DFT results

According to r2SCAN, hexagonal Zn2Mo3O8 (P63mc, #186) has a mean atomic volume of 11.0 A^3/atom. In the lab, it shows a volume of 11.03 Å³/atom (293 K, diffraction). At the r2SCAN level, cubic Sc4PtAu3(3 2 1) (Im-3m, #229) shows a surface formation energy of 1.31 J m⁻². At the r2SCAN's bands fitted to HSE06's (with spin-orbit coupling) level, orthorhombic Na3P (Pmmn, #59) (temperature: 600, bands: hse06, doping: 21) shows an Eg used (HSE06+SOC, < 0 for band overlap) of 1.19 eV. According to r2SCAN, rhombohedral Ba2CaAl2O6 (R-3m, #166) has a bulk elastic modulus of 102 GPa. At the PBEsol level, hexagonal Ti2B2C(10-13) (P63/mmc, #194) shows a surface formation energy of 3.39 J m⁻². At the r2SCAN+rVV10 level, NaAcO2 (P21/c) (temperature: 300) shows a κph ∥ c (300 K, BTE, r2SCAN) of 2.04 W m-1 K-1. At the r2SCAN level, orthorhombic CdIn2SiO6 (Cmc21, #36) shows a magnetization M of 0.00 Bohr magnetons per atom. According to r2SCAN with spin-orbit coupling, rhombohedral ordered Hg0.5Cd0.5Te (R3m, #160) (temperature: 300, doping: 20) has a conductivity effective mass at a hole concentration of 10²⁰ cm⁻³ and 300 K of 0.60 m_e, a maximum p-type power factor at room temperature (τ = 10 fs) of 4.5 μW/(cm K²) and a maximum p-type power factor along the best axis at room temperature (τ = 10 fs) of 4.6 μW/(cm K²). At the HSE06 level, Sr8Bi6PaSbO24 (P-1) shows a calculated E_gap of 1.42 eV. According to r2SCAN+rVV10, monoclinic ScIn4S7 (C2/m, #12) has a bulk elastic modulus of 53 GPa. At the HSE06 level, MoTeO2F6 (Cm) shows a calculated E_gap of 4.38 eV. At the r2SCAN+rVV10 level, orthorhombic AgAl(AsO4)F (Pnna, #52) shows a bulk elastic modulus of 97 GPa. At the Boltzmann equation in PET-MAD, on a structure that the potential relaxed and DFT didn't level, cubic ordered BeSe0.25S0.75 (P-43m, #215) (temperature: 300) shows an off-diagonal share of the lattice thermal conductivity at room temperature in an MLIP-based BTE calculation of 0.62 %, a MLIP-BTE ratio of four-phonon to total scattering for heat-conducting modes at room temperature of 4.0 %, a MLIP-BTE mean free path Λ50 at 50% thermal conductivity accumulation at room temperature of 180.5 nm, an a-axis lattice thermal conductivity at room temperature (BTE, machine-learned potential) of 68.92 W m-1 K-1, a lattice thermal conductivity along the b axis at room temperature from the Boltzmann transport equation with a machine-learning potential of 68.92 W m-1 K-1 and a κL along c at room temperature (MLIP-BTE) of 68.92 W m-1 K-1. At the HSE06 level, zircon-type ScAsO4 shows a calculated E_gap of 6.00 eV. According to r2SCAN+rVV10, tetragonal HgIn (P4/mmm, #123) has a density of 10.66 g/cc, a cohesive energy Ec of 1.68 eV atom⁻¹ and a density of states at the Fermi level of 0.418 per eV per atom. At the r2SCAN+rVV10 level, monoclinic Sb3AsO6(1 0 5) (Pc, #7) (remark: may be polar) shows a surface formation energy of 0.42 J m⁻². According to r2SCAN, Zn2HfSnN4 (Pc) has a mean atomic volume of 13.4 A^3/atom. According to revTPSS, orthorhombic Ce2NbCo2 (Immm, #71) has a mean atomic volume of 18.7 A^3/atom. According to r2SCAN+rVV10, monoclinic AgMg2InSe4(2 0 1) (Cm, #8) has a surface formation energy of 0.58 J m⁻². According to r2SCAN, of the electrons alone, at long wavelengths, BiInO3 (R3c) has a refractive index anisotropy (Δn) of 0.079 and a refractive index (RI) of 2.309. According to r2SCAN, cubic ZnGa5O8 (F-43m, #216) has a bulk elastic modulus of 189 GPa. At the r2SCAN level, tetragonal CsBaSb(1 0 2) (P4/nmm, #129) shows a surface formation energy of 0.27 J m⁻². According to r2SCAN, for the best-conducting or the mean polarisation, rhombohedral Al5SiP4 (R3m, #160) (remark: above a zero of ε1 at 0.85 eV that is too damped to count) has a lowest plasmon energy (best-conducting or mean polarization) of 16.84 eV. At the HSE06 level, tetragonal CeV4O12 (I41/acd, #142) shows a calculated minimum direct energy gap of 3.14 eV. According to HSE06, K3Y2ScS6 (C2/m) has a calculated minimum direct energy gap of 3.59 eV. At the r2SCAN+rVV10 level, orthorhombic SrSbO2I (Cmcm, #63) shows a mean atomic volume of 21.8 A^3/atom. At the r2SCAN level, cubic Zr6AuIn (F4132, #210) shows a mean atomic volume of 21.6 A^3/atom. At the PBEsol level, rhombohedral Y4Rh3 (R-3m, #166) shows a mean atomic volume of 21.9 A^3/atom. According to r2SCAN, cubic Li4MgZn12Ga12 (I-43m, #217) has a bulk elastic modulus of 66 GPa. According to r2SCAN+rVV10, rhombohedral SnReO3 (R-3, #148) has a density of 8.18 g/cc, an energy above the lowest-energy combination of other phases of 187 meV/atom and a cohesive energy Ec of 5.49 eV atom⁻¹. According to HSE06, PtHfO4 (P2/m) has a calculated minimum direct energy gap of 3.54 eV. According to r2SCAN, hexagonal Mn2Os3C (P-6m2, #187) has a mean atomic volume of 12.0 A^3/atom.